1. Al2PdLi (space group Fm-3m, #225): DFT (PBE) near-Fermi-level density of states (DOS, window half-width ≈ 0.2 eV) 0.226 states/eV per atom, mean Fermi velocity ⟨v_F⟩ 10.72 10⁵ m/s
2. ReMoW2Se8 (space group Pmm2, #25): r²SCAN+rVV10 cell volume per atom 21 Å³/atom
3. NbBiTe4 (space group Imma, #74), -0.5% equibiaxial strain in (010): DFT (r2SCAN) longest Te bond length in the first coordination shell 3.374 angstrom, lattice strain perpendicular to the (010) planes 0.632 %
4. In2HgS4 (space group I-4, #82): DFT (PBEsol) cell volume per atom 25 Å³/atom [experiment: In2HgS4 (Fd-3m): volume = 22.57 Å³/atom (diffraction)]
5. D022 Pd3Ta: DFT (PBEsol) a-axis lattice constant 3.874 angstrom, cell parameter along the c axis 7.958 angstrom, ρ_calc 13.91 g/cc, mean NN distance 2.739 angstrom [experiment: a = 3.88, c = 7.978 Å (D022)]
6. GaSe (space group Fm-3m, #225): DFT (PBE) a-axis lattice constant 5.526 angstrom, ρ_calc 5.853 g/cc, mean NN distance 2.763 angstrom [experiment: GaSe (hexagonal, layered): density = 5.03 g/cm³]
7. HfNbCrN3 (space group P3m1, #156): DFT (PBE) (remark: not the ground state) net magnetic moment μ 0.0 μB per atom
8. K3Cl2Br (space group P-3m1, #164): LDA (VWN) theoretical lowest direct band-gap energy E_dir 4.286 eV
9. A15 AuNb3: DFT (PBE) ρ_calc 11.03 g/cc, mean NN distance 2.694 angstrom, a-axis lattice constant 5.233 angstrom, Au-site bond length averaged over the 12 nearest neighbours 2.925 angstrom [experiment: a = 5.203 Å (A15, arc-melted, annealed 1 week at 1400 C)]
10. TiY3O6 (space group P-62m, #189), +2.25% equibiaxial strain in (0001): DFT (PBEsol) net magnetic moment μ 0.1 μB per atom
11. PdPtSi2 (space group Pmc21, #26), +2.4% equibiaxial strain in (010): DFT (PBEsol) near-Fermi-level density of states (DOS, window half-width ≈ 0.2 eV) 0.238 states/eV per atom, ΔE vs. the undeformed cell 12.18 meV per atom, average in-plane stress (σ_xx + σ_yy)/2 (tensile > 0) 5.556 GPa
12. In2Ga2Se3Te, sheet, +1.5% biaxial strain in its plane: HSE06@PBE (remark: doubtful) CBM depth below vacuum 4.0 eV
13. SnGe2O6 (space group C222, #21): rigid-ion Morse (force field) (remark: without LO-TO splitting) highest-frequency Γ mode without LO–TO splitting 1036 cm-1
14. Mg3PAs (space group Cmme), +2.4% uniaxial strain along [001], other dimensions held: hybrid DFT (HSE06) theoretical lowest direct band-gap energy E_dir 1.235 eV
15. Fe3Mn (space group Pm-3m): DFT (PBEsol) (remark: doubtful) bulk modulus B_0 319 GPa
16. Zn6MgO7 (space group C2/m, #12), -2.4% [010] uniaxial strain: MACE-MPA-0+D3(BJ) (machine-learned potential) cell volume per atom 10 Å³/atom
17. ReMoSe4 (space group P-6m2, #187): DFT (r2SCAN) (remark: doubtful: it includes the strain energy of another functional's geometry) ΔE_f -0.4 eV atom⁻¹
18. Hg2Cd2S3Se (space group P3m1), -1.5% biaxial strain in the (11-20) plane: DFT (r2SCAN) ΔE vs. the undeformed cell 2.821 meV per atom, average in-plane stress (σ_xx + σ_yy)/2 (tensile > 0) -1.042 GPa
19. Fe2CoPd (space group R-3m): DFT (PBEsol) mean Fermi velocity ⟨v_F⟩ 2.611 10⁵ m/s, maximum local spin moment 2.676 μB
20. VTaO5 (space group Pmc21, #26): DFT-LDA (remark: doubtful: it includes the strain energy of another functional's geometry) ΔE_f -2.8 eV atom⁻¹
21. ordered SnSe1.25S0.75 (space group Cm, #8), -2% equibiaxial strain in (010): HSE06@PBE theoretical lowest direct band-gap energy E_dir 1.166 eV
22. ScBSb2 (space group Amm2): DFT (PBEsol) ρ_calc 6.036 g/cc, mean NN distance 2.400 angstrom, a-axis lattice constant 20.20 angstrom, lattice parameter b 5.583 angstrom, cell parameter along the c axis 5.839 angstrom, mean first-shell distance ⟨R⟩ for the Sb site 2.270 angstrom
23. S (space group Pm-3m, #221), +0.5% [111] uniaxial strain: TPSS (remark: doubtful: the k-mesh, or the interpolation on it, may be too coarse) cell volume per atom 17 Å³/atom [experiment: unstrained S (Fddd): volume = 26.15 Å³/atom (293 K, diffraction)]
24. Pt2FeCuF12 (space group P-1, #2), -1.5% [100] uniaxial strain: DFT (PBEsol) cell volume per atom 13 Å³/atom